Simulation summary

formula & space group & case & theory & volume [Å³ per atom] & measured \\
\hline
monoclinic C₆H₁₄N₂ & P2₁/c, No. 14 & +0.75% isotropic strain within the (001) plane & r2SCAN+D3(BJ) & 8 & unstrained C6H14N2 (P21/c): volume 8.18 Å³/atom (220 K, diffraction) \\